Calculated properties

| formula | case | observed | functional | remark | highest Γ-point phonon frequency [cm-1] |
|---|---|---|---|---|---|
| α-tungsten diphosphide | +3% uniaxial strain along [100], other dimensions held | unstrained WP2 (C2/m): highest zone-centre phonon = 508 cm⁻¹ (single crystal, Raman scattering) | DFT (PBEsol) | without LO-TO splitting | 444 |